Computed values

crystal; space group; system; theory; remark; top zone-centre optical mode [1/cm]; measured
ZrPCl; P3m1, trigonal; +1.2% biaxial strain in the (0001) plane; PBE+D3(BJ); without LO-TO splitting; 349; -
ordered Sc0.5In0.5N; C2/m, monoclinic; -; PET-MAD-S 1.6 (machine-learned potential); without LO-TO splitting; 612; -
C (carbon); -; 2D slab; r²SCAN; without LO-TO splitting; 1596; -
ordered Ta0.5Nb0.5C; P-6m2, hexagonal; +1.6% biaxial strain in the (0001) plane, other dimensions held; PET-OMat-S (machine-learned potential); without LO-TO splitting; 641; -
Ba2ZrPbO6; P4/mmm; -; SevenNet-0 (machine-learned potential); without LO-TO splitting; 677; -
CuBiSCl2; Cmcm, orthorhombic; -3% uniaxial strain along [010], other dimensions held; GGA-PBE; without LO-TO splitting; 318; -
MgAl2; Fd-3m; +1.5% biaxial strain in the (001) plane; GGA-PBE; without LO-TO splitting; 425; -
thorium germanide Th3Ge2; P4/mbm, tetragonal; -1.5% biaxial strain in the (001) plane; PET-OMat-S (machine-learned potential); without LO-TO splitting; 180; -
SrSbSe3; R-3, rhombohedral; -; PET-OMAD-S+D3(BJ) (machine-learned potential); without LO-TO splitting; 249; -
aluminum rhodium nitride Al3RhN; Pm-3m, cubic; -; DFT-LDA; without LO-TO splitting; 630; -
ordered CdS0.5Se0.5; P-6m2, hexagonal; -; SevenNet-0 (machine-learned potential); without LO-TO splitting; 215; -
ordered PbZr0.5Hf0.5O3; Pm, monoclinic; -; MACE-MPA-0+D3(BJ) (machine-learned potential); without LO-TO splitting; 726; -
ordered SnS0.5Se0.5; P4/mmm, tetragonal; on the lattice of Cd2SSe; DFT-LDA; without LO-TO splitting; 180; -
ordered Sc0.25In0.25Al0.5N; P4/mmm, tetragonal; -; r²SCAN; without LO-TO splitting; 774; -
zinc-blende InP; F-43m; -2.25% uniaxial strain along [110], other dimensions held; Vashishta (force field); without LO-TO splitting; 339; unstrained InP (zinc blende, F-43m): highest zone-centre phonon 302 cm⁻¹ (confocal micro-Raman)
ordered Sn1.5Ge0.5C; P3m1, trigonal; -; MACE-MPA-0 (machine-learned potential); without LO-TO splitting; 511; -
cadmium copper sulfide CdCu3S4; P3m1, trigonal; -; PET-MAD-S 1.6 (machine-learned potential); without LO-TO splitting; 331; -
SnSe (tin selenide); -; 2D slab, +2% biaxial strain in its plane; GGA-PBEsol; without LO-TO splitting; 204; -
half-Heusler MgCuBi; -; -; GGA-PBEsol; without LO-TO splitting; 196; -
IrCo3GeSi3; R3, rhombohedral; at 1.5 GPa; SevenNet-l3i5 (machine-learned potential); without LO-TO splitting; 402; -
ordered WSe0.5Te1.5; P3m1, trigonal; +3.6% biaxial strain in the (0001) plane, other dimensions held; rVV10; without LO-TO splitting; 245; -
Mn2Fe3Pt4Ni3; Amm2; -; MACE-MPA-0 (machine-learned potential); without LO-TO splitting; 228; -
bismuth vanadium selenide BiVSe4; Cmcm, orthorhombic; -; GGA-PBEsol; without LO-TO splitting; 374; -
ordered Hg0.5Zn0.5S0.5Se0.5; R3m, rhombohedral; +3% biaxial strain in the (0001) plane, other dimensions held; Stillinger-Weber (force field); without LO-TO splitting; 398; -
B20 cobalt monosilicide; P213, cubic; on the lattice of CoGe; GGA-PBE; without LO-TO splitting; 356; unstrained CoSi (B20 cubic, P213): highest zone-centre phonon 423.4 cm⁻¹ (single crystal, 40 K, inelastic neutron scattering)
ZrSnS4; -; sheet, +0.8% uniaxial strain in its plane, at right angles to a shortest lattice vector; PET-MAD-S 1.6 (machine-learned potential); without LO-TO splitting; 350; -
YIn2BN4; I4/mmm, tetragonal; -; GGA-PBE; without LO-TO splitting; 945; -
CaZnO2; P-4m2; -0.75% biaxial strain in the (001) plane; MACE-MPA-0+D3(BJ) (machine-learned potential); without LO-TO splitting; 474; -
ordered Sn0.1Si0.9; I-4m2, tetragonal; -1% uniaxial strain along [001]; GFN1-xTB (tight binding); without LO-TO splitting; 461; -
ordered In0.5Ga0.5P; Pmn21, orthorhombic; -1.5% biaxial strain in the (001) plane; GGA-PBE; without LO-TO splitting; 359; unstrained In0.5Ga0.5P (alloy, F-43m): highest zone-centre phonon 372 cm⁻¹ (infrared transmission)
TaNbCN; Pmm2, orthorhombic; -; SevenNet-0 (machine-learned potential); without LO-TO splitting; 588; -
Ba2TiSbS6; P-3m1, trigonal; -; GGA-PBEsol; without LO-TO splitting; 353; -